DFT results

1. Mg4Pt3Al (space group P4/mmm), using the Mg4Pt3In cell parameters: HSE theoretical band gap 0.00 eV
2. KYS2 (space group R-3m), on the lattice of KLaS2: r2SCAN+SOC theoretical band gap 2.99 eV; vs lab value: KYS2 (R-3m): band gap = 4.01 eV (doped, band edge in photoluminescence excitation)
3. PtNi5Si6 (space group Pmm2): HSE theoretical band gap 0.00 eV
4. Cu2PbS2Te (space group Imm2), P = 1.5 GPa: GGA-PBEsol theoretical band gap 0.00 eV
5. Co2Ni2SnSi (space group Pmc21): BEEF-vdW theoretical band gap 0.00 eV
6. NbV3O10 (space group P1), at 6 GPa: DD-PBE0 theoretical band gap 2.63 eV
7. SeTe (space group C2/m), +2% biaxial strain in the (001) plane, other dimensions held: r2SCAN+rVV10 theoretical band gap 0.00 eV; vs lab value: unstrained Se0.5Te0.5 (alloy, P3121): optical gap = 0.75 eV (approximate, nominal composition, optical absorption)
8. MgHg3Se3Te (space group Amm2): revTPSS theoretical band gap 0.00 eV
9. Cu2C2N2TeSe (space group P3m1): HLE16 theoretical band gap 2.14 eV
10. RhCoZnAl (space group F-43m): HSE theoretical band gap 0.00 eV
11. As2SO2 (space group P1), ordered, space group P1, 67% unlike pairs: DFT-LDA theoretical band gap 2.13 eV
12. MnF3 (space group C2/c), magnetic configuration: parallel: GGA-PBEsol theoretical band gap 0.00 eV
13. Mg5In (space group Amm2): HSE theoretical band gap 0.00 eV
14. Hf2Ir2Co2InPb (space group P-4m2): MS0 theoretical band gap 0.00 eV
15. C22H12S2 (space group P21), +4.5% shear, axes [010] and [100]: B3PW91 (remark: doubtful: the cells may differ in a second way, such as a distortion that only some of them made, so their differences needn't come from the stated change) theoretical band gap 2.44 eV
16. SO3 (space group P-421c), at 4 GPa: r2SCAN+D3(BJ) theoretical band gap 6.33 eV
17. FeSi2 (space group I4/mmm): HISS theoretical band gap 0.00 eV; vs lab value: FeSi2 (Cmce): band gap = 0.88 eV (thermal gap extrapolated to 0 K, intrinsic resistivity)
18. palmierite-type Ba3Nb2O8: mBJ theoretical band gap 5.75 eV
19. Na2AgBi3ZrS8 (space group C2/m): GGA-PBEsol theoretical band gap 0.84 eV
20. ScNiBi2 (space group P4/nmm), P = 2 GPa: r²SCAN theoretical band gap 0.00 eV
21. CsIn4I5 (space group R-3m): PBEsol0 theoretical band gap 2.44 eV
22. MgAg2SnSe4 (space group I-42m), +1.5% biaxial strain parallel to (110), zero out-of-plane strain: TPSSh theoretical band gap 0.83 eV
23. Sn3Br4I2 (space group P-3m1), +2% (0001) biaxial strain: HSE theoretical band gap 2.63 eV
24. Ca2Au4GaGe3 (space group P-4m2), P = 8 GPa: HSE theoretical band gap 0.00 eV
25. C3H5N9 (space group P-1): HSE06+D3 theoretical band gap 4.63 eV
26. α-Bi2O3 (space group P21/c), +4.5% biaxial strain in the (001) plane, other dimensions held: HSE theoretical band gap 3.41 eV; vs lab value: unstrained Bi2O3 (α, monoclinic, P21/c): band gap = 2.8 eV
27. double perovskite Pb2FeMoO6, using the Ba2FeMoO6 cell parameters: HSE (remark: doubtful) theoretical band gap 0.00 eV
28. Ba2BiSbO6 (space group R-3), +1% biaxial strain in the (0001) plane, other dimensions held: HSE theoretical band gap 2.88 eV
29. Cu3Al (space group Pm-3m), using the Ni3Al cell parameters: r²SCAN theoretical band gap 0.00 eV
30. BaZn2O3 (space group Immm): DSH theoretical band gap 4.26 eV
31. WAs (space group Pnma): HSE theoretical band gap 0.00 eV
32. HfNb3Mo3Al (space group R3): HSE theoretical band gap 0.00 eV